DFT results

| compound | symmetry | case | method | remark | result | experimental value |
|---|---|---|---|---|---|---|
| polar orthorhombic zirconium oxide | - | - | rigid-ion Morse (force field) | - | volume 11.4 A^3/atom | volume 11.28 Å³/atom (diffraction) |
| In₃AlP₃As | R3m, rhombohedral | - | PBE | - | volume 25.6 A^3/atom | - |
| wurtzite CdO | P63mc | +2% biaxial strain in the (0001) plane | WC | - | frequency of the lowest Γ-point optical mode (negative values denote imaginary frequencies) 63.76 cm⁻¹ | - |
| HfNbSi2O8 | P2 | - | PBEsol | doubtful | electronic DOS in a window of about ±0.4 eV centered on the Fermi energy 0.308 states/eV per atom | - |
| Zn₅S₃Se₂ | R3m, rhombohedral | +3% biaxial strain in the (10-10) plane | LDA | - | volume 20.6 A^3/atom | - |
| WMoCo₆ | P6̄m2, hexagonal | -1% uniaxial strain along [11-20] | vdW-DF2 | - | calculated VBM–CBM gap 0.00 eV | - |
| 3C-carborundum | F4̄3m, cubic | - | PBE+D3(BJ) | - | mean high-frequency relative permittivity 6.983; long-wavelength index of refraction (isotropic average) 2.643; extraordinary minus ordinary refractive index 0.000 | electronic permittivity 6.38 (3C, 298 K), refractive index 2.65 (cubic, at 589 nm); SiC (6-layer polytype, P63mc): size of the birefringence 0.043 (at 589 nm, Thibault's sodium-light value) |
| Mo2Re2S7Se | P3m1 | +3% biaxial strain in the (0001) plane | PBE+D3(BJ) | - | volume 18.0 A^3/atom | - |
| wurtzite AlN | P63mc | - | GW (G0W0@PBE) | - | calculated minimum direct energy gap 5.617 eV | band gap 6.0 eV (direct) |
| Sr₃SbCl₃ | Pm3̄m, cubic | - | PET-OMat-S+D3(BJ) (machine-learned potential) | - | volume 34.8 A^3/atom | - |
| zinc-blende SiGe | F4̄3m, cubic | - | SevenNet-l3i5 (machine-learned potential) | - | aggregate shear-wave velocity VS 3.229 km s⁻¹; elastic Debye temperature θD 383.2 K | - |
| Ba₄HfZrTi₂O₁₂ | Amm2, orthorhombic | +1% biaxial strain in the (100) plane | PBE | doubtful | hole effective mass (harmonic mean over directions) 1.365 m₀ | - |
| Hf₂Cr₃Ir | P6₃/mmc, hexagonal | - | PBE | - | lattice constant a 4.952 angstrom; lattice parameter c 8.593 angstrom | - |
| Pb₂HfSnO₆ | P4/mmm, tetragonal | - | r2SCAN | doubtful: it includes the strain energy of another functional's geometry | formation energy -2.25 eV per atom | - |
| K₂Bi₄S₇ | C2/c, monoclinic | - | PET-OMAD-S (machine-learned potential) | - | volume 28.3 A^3/atom | - |
| Al₃NO₃ | R3̄m, rhombohedral | +2% uniaxial strain along [0001], other dimensions held | PBEsol | - | E_strained − E_unstrained 5.132 meV per atom; axial stress under uniaxial loading (tensile positive) 9.289 GPa | - |